Compound	Symmetry	Theory	Calculated Eg [eV]	measured
Hf₁₅N₃₀Sc₁₄	P3̄m1	r2SCAN meta-GGA	0.0	-
HgCrO4	C2/c	r2SCAN+U	2.2	-
silicon carbide	P6cc	HSE06 hybrid DFT	3.5	SiC (phase not stated): band gap 3.26 eV
AlB₂BiO₆	C2	HSE06 hybrid DFT	5.6	-
ZrNi2Cu3	Imm2	r2SCAN meta-GGA	0.0	-
sulvanite Cu₃S₄V	-	r2SCAN meta-GGA	1.2	band gap 1.3 eV (infrared absorption edge)
Li4CdZnIn4Se4S6	P21/m	r2SCAN+rVV10	1.9	-
AlLiRh₂	Fm3̄m	r2SCAN meta-GGA	0.0	-
iron palladium	R3̄m	r2SCAN meta-GGA	0.0	-
Ti2SnO6	P321	HSE06 hybrid DFT	3.8	-
Cd₇Mg₁₃Se₃₅SnZn₁₄	P1	HSEsol	1.3	-
Bi₃Ti₂Zn	P4̄m2	r2SCAN meta-GGA	0.0	-